Sr2MgN2 (I4/m) / a learned potential, on slabs that it relaxed and DFT didn't / area-weighted surface energy of the Wulff shape (MLIP-relaxed slabs, no DFT relaxation) 0.70 J/m² / surface area share of the dominant form in the equilibrium morphology (slabs relaxed by ML potential, not DFT) 46 % / equilibrium crystal shape (ECS) flatness (slabs relaxed by ML potential, not DFT) 1 / Wulff shape elongation (MLIP-relaxed slabs, no DFT relaxation) 1.26 / sphericity of the equilibrium crystal shape from slabs relaxed with a machine-learning potential rather than DFT 0.91
CaBe8N6 (P-6) / r2SCANh / magnetic moment 0.00 μB per atom
Ba2FeO3I (P4/nmm), scheme: MBD-FI, parts: layers / HSE06 without dispersion (on r2SCAN+rVV10's structures) / HSE06 interlayer binding energy without van der Waals correction -1.6 meV/Å^2
KLaTe2 (R-3m) / r2SCAN+rVV10 / volume 38.4 A^3/atom; vs measured: volume = 38.36 Å³/atom (diffraction)
TlGd2CuO4 (P-3m1) / r2SCAN+U+rVV10 / G 34 GPa / modulus of elasticity 91 GPa
HgAl2S3 (P-3m1) / r2SCAN / enthalpy of formation -1.01 eV atom⁻¹
Hf2SiN4 (Fd-3m), (1 1 1) surface plane / r2SCAN (remark: perhaps lowered by a distortion) / E_surf 1.59 J/m²
BaLaSbO (P4/nmm), (001) surface / r2SCAN+rVV10 / valence band maximum below the vacuum level 3.62 eV
Nb3W2Si3C (P63/mcm), (10-11) surface plane / r2SCAN+rVV10 / E_surf 2.77 J/m²
IrSiTe3 (R-3) / HSE06+D3 / calculated band-gap energy 0.49 eV
PdBi2 (Fm-3m) / r2SCAN / crystal density 11.05 g cm⁻³ / energy above the convex hull of competing phases -15 meV per atom / cohesive energy Ec 3.10 eV atom⁻¹ / N(EF) 0.35 per eV per atom; vs measured: PdBi2 (froodite, C2/m): density = 11.5 g/cm³ (synthetic, measured)
BaPbSeBrF (P4/nmm) / evGW0 from r2SCAN / minimum direct band gap (evGW0) 2.06 eV
Ti20PtCu16P24Te8 (P-3m1), (0001) surface plane / r2SCAN / E_surf 0.22 J/m²
ZnHfO3 (R3c), (01-12) surface plane / r2SCAN (remark: may be polar) / E_surf 1.58 J/m²
Cs2AuH2 (P21/m), (101) surface / r2SCAN+rVV10 / E_surf 0.22 J/m²
CsLa2Y2Te5 (R-3m), element: Cs / r2SCAN+rVV10 / binding energy of the most weakly bound Cs atom 1.56 eV / decrease in cell volume on removing the least strongly bound Cs atom 1.1 Å3 / M_tot(cell with one Cs atom removed) − M_tot(pristine cell) 0.00 μB